Calculated properties

When a F_i center in O6Sc2W [P321] is calculated with r2SCAN, against HSE06's band edges, the defect's donor level, below the conduction-band bottom is 2.47 eV, the defect's acceptor level, above the valence-band top is 2.06 eV and the defect's deepest level, from the nearer band edge is 2.06 eV. We ran r²SCAN on FeSi2Zr [Pbam] and found that its largest atomic moment is 2.10 μB, its magnetisation is 0.00 T, its size of the spin polarisation at Fermi level is 0.00 % and its lead of parallel spins over the best other order is -14 meV per magnetic atom. We ran r²SCAN on Ca5Lu4Ge10 [Cmmm] and found that its formation energy is -0.7 eV per atom. We ran r2SCAN+D4 on V2W2O11 [R-3m] and found that its density is 5.13 g/cm³ and its energy above competing phases is 50 meV/atom. We ran r²SCAN on Cu4NaS3 [R-3m] and found that its density is 4.87 g/cm³, its energy above competing phases is 9 meV/atom, its cohesive energy is 3.67 eV/atom and its states at Fermi level is 0.50 per eV per atom. When LaLuSe3 [Pnma] is calculated with r2SCAN+rVV10, the density is 6.84 g/cm³, the energy above competing phases is 5 meV/atom and the cohesive energy is 5.61 eV/atom. We ran r2SCAN+U+rVV10 on the (01-1) surface of Ni(NO3)2 [P-1] and found that its surface energy is 0.1 J/m². When the (30-34) face of Na6S5Se [P-62m] is calculated with r2SCAN+rVV10, the surface energy is 0.5 J/m². When C3Ca2 [Pa-3] is calculated with r²SCAN, the bulk modulus is 66 GPa. Experimentally, C3Ca2 (monoclinic C2/m) has a bulk modulus of 84 GPa (synchrotron powder XRD on decompression). When Al5Fe2 [P63/mmc] is calculated with r²SCAN, the calculated band gap is 0.0 eV. When F7HfY [P21] is calculated with HSE, the calculated least direct gap is 9.24 eV. When the (001) face of GePt2Si [P21] is calculated with RPA, on RPBE's structures, the adsorption energy of H in the RPA is -0.55 eV. We ran r²SCAN on the (103) face of CoTe3 [Pnnm] (slab: large) and found that its adsorption energy of COOH by r2SCAN is -0.35 eV, its adsorption energy of HCOO by r2SCAN is -0.55 eV and its adsorption energy of COOH less that of HCOO by r2SCAN is 0.21 eV. We ran HSE on BaCuLiTe2 [Fddd] and found that its calculated band gap is 1.3 eV. When PtAg2 [Immm] is calculated with r²SCAN, the density is 13.81 g/cm³, the energy above competing phases is 45 meV/atom, the cohesive energy is 3.82 eV/atom and the states at Fermi level is 0.28 per eV per atom. We ran the study of a defect (r2SCAN, against HSE06's band edges) on a H_i center in GaScTe3 [Pnma] and found that its defect's formation energy in mid-gap, under the growth that favours it is 1.76 eV. We ran r2SCAN+rVV10 on AlNaS5Zn3 [P212121] and found that its density is 3.45 g/cm³, its energy above competing phases is 48 meV/atom and its cohesive energy is 3.63 eV/atom. When the (0001) face of Al3CoO6 [R3] (no spin) is calculated with r²SCAN (remark: may be polar), the surface energy is 2.2 J/m². We ran HSE on Cl12CrZr6 [R-3] and found that its calculated band gap is 1.9 eV. When rhombohedral GeSe [R3m] is calculated with HSE, the calculated least direct gap is 0.75 eV. In experiments on GeSe (Pnma), the smallest direct gap is 1.15 eV (single crystal, room-temperature absorption). When LaMnSi [Pnma] is calculated with HSE, the calculated band gap is 0.0 eV. We ran r²SCAN on the (131) face of bismuth tungstate [Aea2] and found that its surface energy is 0.6 J/m². When the (010) face of Co2Ga7Mg3 [C2/c] (no spin) is calculated with r²SCAN, the surface energy is 0.9 J/m². When KY2PS2 [P-3m1] is calculated with HSE, the calculated band gap is 1.5 eV.